Computed values

Within LDA, rock-salt silver monochloride(001) (film 8.4 angstroms in thickness) is found to have a VBM depth below vacuum of 5.91 eV. Experiment gives AgCl (Fm-3m) an ionisation energy of 6 eV (photoemission threshold). Within r2SCAN, Cd$_4$HgTe$_5$(100) (#44) (film 4.6 angstroms in thickness) (remark: doubtful: it includes the strain energy of another functional's geometry) is found to have an E$_{surf}$ of 0.21 J m⁻². A neutral H interstitial in CsRb3H4 (Pm-3m) (32-atom cell, from the pure elements) was studied in WC (remark: doubtful: it includes the strain energy of another functional's geometry), where its defect formation enthalpy ΔH$_f$ equals 1.01 eV. Mn substituting for Ni in NiAl (Cmmm) (under +1.6% of biaxial strain in the (110) plane, 6.25% Mn) was studied in PBEsol, where its D(E) averaged from about 0.4 eV below to about 0.4 eV above E$_F$ equals 0.479 states/eV per atom. Within HSE06@PBE, A-type Y2O3 (P-3m1) is found to have a theoretical bandgap of 5.96 eV. Measurements on Y2O3 (cubic, Ia-3) find a band gap of 5.6 eV. A freestanding sheet of alpha-mercury diiodide (#137) (1-layer-thick film) was studied in PBE+D3(BJ), where its energy of cleavage equals 0.23 J m⁻². A freestanding sheet of Bi$_5$SbTe$_9$ (#8) (1-layer-thick film) was studied in LDA, where its VBM depth below vacuum equals 5.40 eV. Within PBEsol, a (111) film of Ta (about 13 Å thick, with Ti for the outermost Ta) is found to have a D(E) averaged from about 0.2 eV below to about 0.2 eV above E$_F$ of 1.423 states/eV per atom. Within PBE, SnSi$_2$ (#156) is found to have a lattice constant a of 4.148 angstrom and a c-axis length of 10.18 angstrom. As substituting for Ge (AsGe) in Si$_4$GeC$_3$ (#215) (1 of 4 replaced) was studied in r2SCAN, where its substitution energy equals -1.43 eV. B1 zinc monoxide(001) (film 8.5 angstroms in thickness) was studied in PBEsol, where its E$_{surf}$ equals 0.76 J m⁻². Mo substituting for Ti (MoTi) (site 1 of 2) in HfTi$_2$NbN$_4$ (#156) (1 of 8 replaced) was studied in PBEsol, where its D(E) averaged from about 0.4 eV below to about 0.4 eV above E$_F$ equals 0.415 states/eV per atom. AuCuAl$_2$ (#11) was studied in PBEsol, where its lattice constant a equals 6.205 angstrom, its b lattice parameter equals 3.145 angstrom and its c-axis length equals 6.312 angstrom. InGa$_2$As$_3$(010) (#36) (film 3.5 angstroms in thickness) was studied in r2SCAN, where its E$_{surf}$ equals 0.47 J m⁻². rock-salt sodium bromide(001) (#225) (film 11.8 angstroms in thickness) was studied in PBE+D3, where its theoretical bandgap equals 4.30 eV. Experiment gives bulk NaBr (NaCl structure, Fm-3m) a band gap of 7.5 eV. A freestanding sheet of NbMoReS$_6$ (#8) (3-layer) was studied in r2SCAN+D3(BJ), where its theoretical smallest valence-to-conduction band gap at the same k-point equals 1.199 eV. Within PBE, a neutral P-site vacancy (VP) (site 4 of 4) in TaNb$_6$P$_7$ (#187) (42-atom supercell) is found to have an average displacement of first-nearest-neighbor atoms away from the defect site of -0.006 angstrom and a greatest distance moved by any host atom of 0.045 angstrom. Within r2SCAN, a neutral Mn-on-Sb antisite in CuMnSb (I-4m2) (24-atom cell, from the pure elements) (remark: doubtful: it includes the strain energy of another functional's geometry) is found to have a defect formation enthalpy ΔH$_f$ of 1.41 eV. Within LDA, S substituting for I in KI (Immm) (under -2.25% of biaxial strain in the (110) plane, 1 in 16) is found to have a total spin moment m$_s$ of the cell of 1 μ_B and a largest single-site spin moment (m$_{max}$) of 0.806 μ_B. Within PET-MAD-S 1.6 (machine-learned potential), MgSc7 (P-6m2) is found to have a formation energy of 0.02 eV atom⁻¹. Neutral interstitial Li (Li$_{\mathrm{i}}$) in diamond cubic elemental silicon (#227) (32-atom host supercell, chemical potentials taken from the elemental phases) was studied in PBE, where its defect formation enthalpy ΔH$_f$ equals 0.33 eV. Within r2SCAN+SOC, the (110) surface of Th (Fm-3m) (5.3 Å film) is found to have a D(E) averaged from about 0.2 eV below to about 0.2 eV above E$_F$ of 1.871 states/eV per atom. silicon(IV) oxide (#155) was studied in HSE06@PBE, where its theoretical bandgap equals 7.38 eV. When SiO2 (phase not stated) is measured, the band gap is 9.0 eV (300 K). Sc$_2$S$_2$Se(100) (#119) (film 7.5 angstroms in thickness) was studied in PET-OMat-S (machine-learned potential), where its E$_{surf}$ equals 0.37 J m⁻². Within PBE, GdCuAs$_2$ (#129) is found to have a lattice constant a of 3.935 angstrom, a c-axis length of 9.946 angstrom, a crystallographic density D$_x$ of 7.991 g/cc, a mean nearest-neighbour distance of 2.695 angstrom and a minimum distance between any two atoms of 2.512 angstrom. When GdCuAs2 (P4/nmm) is measured, a = 3.917 Å (powder X-ray diffraction). N substituting for C (NC) (site 3 of 5) in carborundum (#156) (1 of 20 replaced) was studied in PW91 (remark: doubtful), where its total spin moment m$_s$ of the cell equals 0.121 μ_B and its largest single-site spin moment (m$_{max}$) equals 0.005 μ_B. Within PBE, TiMo(001) (#11) (film 20.2 angstroms in thickness) is found to have a D(E) averaged from about 0.2 eV below to about 0.2 eV above E$_F$ of 1.264 states/eV per atom. Zr substituting for Nb (ZrNb) in SrNbRu$_2$Si$_2$ (#99) (1 of 4 replaced) was studied in PBE, where its substitution energy equals -1.38 eV. Within PBE, CsCl-type caesium iodide(110) (film 6.6 angstroms in thickness) is found to have a conduction band minimum below the vacuum level of 1.60 eV. When CsI (Pm-3m) is measured, the electron affinity is 0.1 eV. Within r2SCAN+D3(BJ), a freestanding sheet of PbHgTe$_2$ (#160) (2-layer) (remark: doubtful) is found to have a conduction band minimum below the vacuum level of 4.74 eV. Within PET-OMAD-S (machine-learned potential), AgGaSeTe (#156) (remark: without LO-TO splitting) is found to have a maximum zone-center phonon frequency (no LO-TO splitting) of 171 cm^-1. A sheet of CrBr2 (C2/m) (1 layer) was studied in r2SCAN+rVV10 (remark: not the ground state), where its magnetization M equals 1.33 μ_B/atom.